Calculated properties

When Y2MgGa2 [P4/mbm, #127] is calculated with r2SCAN, the mean atomic volume is 23 Å3/atom. When NaLiO2 [P63/mmc] (carriers: electrons) is calculated with full matrix elements in PBEsol, on HSE06's bands, the μ_n computed using full matrix elements is 47 cm²/(V s). We ran r2SCAN on Rh2Ir7C [P-6m2, #187] and found that its mean atomic volume is 13 Å3/atom. When calcium hexafluorosilicate (CaSiF6) [R-3m, #166] is calculated with r2SCAN, the mean atomic volume is 11 Å3/atom. When K2Ga6Ge [P6/m, #175] (wavelength: 633, thickness: 10) is calculated with PBE, for the best-conducting or the mean polarisation, the lowest plasmon resonance energy (max-conductivity or avg. polarization) is 9.57 eV. We ran PBEsol on LaRuN2 [P4/mmm, #123] and found that its net spin moment is 0.0 μB/atom. We ran anisotropic Eliashberg theory in PBEsol on Hf2Ta3Re [R-3m, #166] and found that its T_c obtained by solving the anisotropic Eliashberg equations is 1.8 K. We ran r²SCAN+rVV10 on Y3C3SBr [C2/m, #12] and found that its ΔH_f is -1.3 eV per atom. When Be(N3)Cl [C2/m] is calculated with r²SCAN+rVV10, the net spin moment is 0.0 μB/atom. When LaAuSb2 [P4/nmm, #129] is calculated with r2SCAN, the ΔH_f is -0.9 eV per atom. We ran DD-r²SCANH with spin-orbit coupling on AgTiO2F [Ima2] and found that its difference between the lowest direct and fundamental band gaps (E_dir − E_g) in DD-r2SCANH is 0.11 eV. We ran r²SCAN+rVV10 on CsGaSe3 [P21/c] and found that its static dielectric constant κ is 8. When TlAgTe [Pnma] is calculated with r2SCAN (remark: without LO-TO splitting), the top zone-centre optical mode is 127 cm-1. We ran HSE06 on CaPbF4 [Fd-3m] and found that its net spin moment is 0.0 μB/atom. When CaAg2Si2 [I4/mmm, #139] is calculated with r²SCAN, from the Fermi surface, the ⟨ħω_p⟩ is 5.57 eV. When CsAlSiO4 [F-43m, #216] is calculated with r2SCAN, the net spin moment is 0.0 μB/atom. When Ba2PtSn [Amm2, #38] is calculated with r2SCAN, the ρ is 6.90 g/cc, the formation energy with respect to competing phases is 90 meV/atom, the crystal binding energy relative to isolated atoms is 4.04 eV per atom and the DOS at E_F is 0.45 per eV per atom. We ran r2SCAN on RhGa2Al [P42/mnm, #136] and found that its ΔH_f is -0.5 eV per atom. When SrSiN2 [Cmce] is calculated with r2SCAN, the mean atomic volume is 14 Å3/atom. In experiments on SrSiN2 (P21/c), the volume is 13.71 Å³/atom (150 K, diffraction). We ran PET-MAD, anharmonic (SCPH), on a structure that the potential relaxed and DFT didn't on NaAlSiO4 [I-4, #82] (temperature: 300) and found that its static frequency of the softest supercell mode at room temperature from SCPH with an MLIP is 46 cm-1, its static frequency of the softest cell-doubling mode at room temperature (SCPH, machine-learned potential) is 46 cm-1, its lowest static optical phonon frequency at Γ, if that mode is polar (SCPH, ML potential, 300 K) is 127 cm-1, its degree of anharmonicity σ at room temperature from SCPH with a machine-learning potential is 0.21, its vibrational free energy F_vib at room temperature (SCPH, ML potential) is 62.9 meV/atom and its dynamical stabilization temperature (SCPH, machine-learned potential) is 0.0 K. When Au4Hg2Tl [R-3m, #166] is calculated with PBEsol, at 300 K with vibrations, the mean atomic volume at room temperature from the PBEsol functional with lattice vibrations is 20.92 Å3/atom. We ran r²SCAN+rVV10 on shandite-type Ni3Sn2S2 and found that its mean atomic volume is 16 Å3/atom. When it is measured, the volume is 16.25 Å³/atom (diffraction). We ran PBEsol on Mg2TiPd3 [P-3m1, #164] and found that its mean atomic volume is 15 Å3/atom. When Ba4PtGa2 [P-3m1] (wavelength: 633, thickness: 10) is calculated with r2SCAN, the chroma C* is 12, the α_sol (flat surface) is 53 %, the visible light transmission (VLT) at 10 nm film thickness is 45 %, the hyperbolic bandwidth is 0.00 eV and the difference in %R between polarizations (λ = 633 nm) is 12 points. When TaAs2S2 [R3m, #160] is calculated with r²SCAN+D3, the mean atomic volume is 21 Å3/atom. We ran r²SCAN+rVV10 on AgPbBr3 [R3c] and found that its static dielectric constant κ is 17. We ran r2SCAN on Al3AsSeS2 [Pm] and found that its mean atomic volume is 23 Å3/atom. When Mg2Mn3Se3S2 [I4/mmm, #139] is calculated with r2SCAN, the conduction-band density of states effective mass is 1.74 m_e, the m*_e along the lightest axis is 1.05 m_e, the largest principal value of the conduction-band effective mass tensor is 18.07 m_e, the interband spacing to the next-higher band at the electron band edge is 0.19 eV, the DOS effective mass m_d* for holes is 0.81 m_e and the smallest principal effective mass of holes is 0.26 m_e. When AgInSiTe4 [Cmcm, #63] is calculated with r²SCAN+rVV10, the net spin moment is 0.0 μB/atom. When ullmannite-type IrSbSe [P213] is calculated with r²SCAN+rVV10, the ΔH_f is -0.6 eV per atom. When ZrIrSi [Pnma, #62] is calculated with r2SCAN, the ρ is 10.75 g/cc, the crystal binding energy relative to isolated atoms is 7.03 eV per atom and the DOS at E_F is 0.56 per eV per atom. When BiTaO4 [P2/c] is calculated with r2SCAN, the bulk modulus B is 129 GPa.